Computed values

Task: estimate the DFT (LDA) result for NiGe (F-43m).
Answer: mean atomic volume 17 Å³ per atom
When NiGe (Pnma) is measured, the volume is 13.40 Å³/atom (diffraction).

Task: estimate the DFT-PBEsol result for rutile-type vanadium difluoride (+0.5% (001) biaxial strain).
Answer: mean atomic volume 12 Å³ per atom
In the lab, unstrained VF2 (P42/mnm) shows a volume of 12.44 Å³/atom (diffraction).

Q: What does DFT-PBEsol give for BaSrZrTiO6 (Pmm2) (-1.6% uniaxial strain along [001])?
A: The mean atomic volume is 13 Å³ per atom.

Q: What does GFN1-xTB (tight binding) give for ordered MoS0.5Se1.5 (P3m1) (remark: doubtful: it relaxed to a cell whose proportions differ from the given one's by over 8%)?
A: The mean atomic volume is 20 Å³ per atom.

Task: estimate the PET-MAD-S 1.6+D3(BJ) (machine-learned potential) result for demicheleite-(Cl) (BiSCl) (Pnma).
Answer: mean atomic volume 26 Å³ per atom
Measurements on it find a volume of 25.79 Å³/atom (diffraction).

Task: estimate the DFT (LDA) result for ordered Cd0.5Mg0.5S0.5Se0.5 (Pmm2).
Answer: mean atomic volume 25 Å³ per atom

Q: What does DFT (LDA) give for hexagonal close-packed elemental ruthenium (-1.5% (10-10) biaxial strain)?
A: The mean atomic volume is 13 Å³ per atom.
When unstrained Ru (P63/mmc) is measured, the volume is 13.55 Å³/atom (diffraction).

Task: estimate the EAM (force field) result for TaCo3 (P3m1) (at 5 GPa).
Answer: mean atomic volume 12 Å³ per atom
When TaCo3 (Pm-3m) at ambient pressure is measured, the volume is 12.36 Å³/atom (diffraction).